DFT results

PBE+SOC run on WMoSe4, sheet, +3% biaxial strain in its plane finished: ionization potential = 5.2 eV
LAK run on ordered MgSe₀.₅Te₀.₅ (R3m) finished: volume = 30 Å³ per atom
PET-OMAD-S+D3(BJ) (machine-learned potential) run on ordered MoS₀.₂₅Se₁.₂₅Te₀.₅ (Pm) (remark: without LO-TO splitting) finished: top optical phonon = 395 cm⁻¹
DFT (PBEsol) run on ordered PbZr₀.₅Hf₀.₅O₃ (P4mm) finished: energy of formation = -2.6 eV per atom
DFT (PBEsol) run on Ca₂TiMoO₆ (Fm3̄m) finished: density of states within about 0.2 eV of the Fermi level = 0.327 states/eV per atom
DFT-LDA run on NiAs-type manganese monoselenide, +1% uniaxial strain along [1-100] finished: largest spin moment on one atom = 4.159 μB, energy relative to the unstrained cell = 0.479 meV/atom, uniaxial stress, positive in tension = 0.893 GPa
SevenNet-0 (machine-learned potential) run on Al₂Ge₂O₅ (P3̄m1) (remark: doubtful: it includes the strain energy of another functional's geometry) finished: energy of formation = -1.7 eV per atom
DFT-LDA run on CdMg5Te6 (C2), +2% uniaxial strain along [010] finished: mean electron mass = 0.39 electron masses
RPBE run on Ti2PtAu (P4/mmm), on the lattice of Ti2PtCu (remark: doubtful) finished: mean Fermi velocity = 2.971 10⁵ m/s
PBE+U run on Ba2Mn2OSe2F2 (I4/mmm), no spin (remark: doubtful: it includes the strain energy of another functional's geometry) finished: energy relative to the ferromagnetic start = 3852 meV per Mn atom
DFT (PBE) run on LaCu5 (P6/mmm), on the lattice of LaCo5 finished: calculated band gap = 0.0 eV [expt.: unstrained LaCu5 (Haucke compound, P6/mmm): band gap 0 eV (a metal, no gap)]
PBE+SOC run on FeSi-type osmium monosilicide (P2₁3) finished: volume = 14 Å³ per atom [expt.: volume 13.22 Å³/atom (diffraction)]
TPSS run on Sr₃ZrTi₂O₉ (Cmmm) finished: calculated smallest direct gap = 2.678 eV
DFT-LDA run on Re₃Co₅ (Pmm2) finished: volume = 12 Å³ per atom
GW (G0W0@PBE) run on W2SSeTe2 (P3m1) finished: calculated smallest direct gap = 1.468 eV
DFT (PBE) run on ordered MoS₁.₂₅Se₀.₇₅ (Pm), Pm order with 50% unlike pairs finished: calculated band gap = 0.7 eV
DFT (PBE) run on Sc₄YN₅ (I4/mmm), +1% uniaxial strain along [001] finished: density of states within about 0.2 eV of the Fermi level = 0.023 states/eV per atom, energy relative to the unstrained cell = 1.178 meV/atom, uniaxial stress, positive in tension = 2.991 GPa
DFT (PBEsol) run on W₂VN₃ (P6̄) (remark: doubtful) finished: spin polarisation near the Fermi level = 6.86 %, largest spin moment on one atom = 0.145 μB
PET-MAD-S 1.6 (machine-learned potential) run on CsPbI3 (P4/mbm) finished: energy relative to the Pm-3m structure = -22.50 meV/atom
HSE06@PBE run on KMgAs (P63mc) finished: calculated band gap = 1.0 eV
DFT (PBEsol) run on NdZn₂Si₂ (I4/mmm) finished: lattice constant a = 4.070 Å, lattice constant c = 10.43 Å, density = 6.367 g/cm³, mean distance to the nearest neighbour = 2.557 Å, shortest distance from Zn to its first shell of neighbours = 2.488 Å, longest distance from Zn to its first shell of neighbours = 2.488 Å
DFT (PBE) run on Y₄S₅O (Cm) finished: energy of formation = -2.3 eV per atom
DFT (PBE) run on wurtzite ZnO (P63mc), at 5 GPa finished: calculated band gap = 0.8 eV [expt.: ZnO (P63mc) at ambient pressure: band gap 3.44 eV]
LDA (VWN) run on bismuth monophosphide (BiP) (P6̄m2) (remark: doubtful: it includes the strain energy of another functional's geometry) finished: energy relative to the R3m structure = 181.1 meV/atom
DFT (PBE) run on Pb₂ZrRuO₆ (C2/m) finished: mean distance from the Pb site to its 12 nearest neighbours = 2.886 Å
DFT (PBEsol) run on zinc-blende gallium monoarsenide (F4̄3m) finished: energy of formation = -0.3 eV per atom [expt.: formation enthalpy -71 kJ/mol, or -0.37 eV/atom (298 K, thermochemical tables)]
HSE06@PBE run on SnSSe, sheet finished: electron affinity = 5.2 eV
DFT-LDA run on ZnIn2Te4 (I-4) finished: mean electron mass = 0.08 electron masses
Tersoff (force field) run on wurtzite Si₀.₅Ge₀.₅ (P6₃mc), +2.4% biaxial strain in the (0001) plane finished: lowest optical phonon at the zone centre (negative if imaginary) = 120.0 cm⁻¹
r2SCAN+rVV10 run on FeO₄ (C2/c) finished: volume = 12 Å³ per atom
DFT-LDA run on GeGa₄Te₇ (P3̄m1) finished: energy of formation = -0.2 eV per atom
DFT (PBEsol) run on Ag₂CuSn (Pmm2), +2% uniaxial strain along [010] finished: lattice constant a = 4.593 Å, lattice constant b = 5.972 Å, lattice constant c = 4.926 Å, density = 9.783 g/cm³, mean distance to the nearest neighbour = 2.815 Å, shortest distance from Cu to its first shell of neighbours = 2.814 Å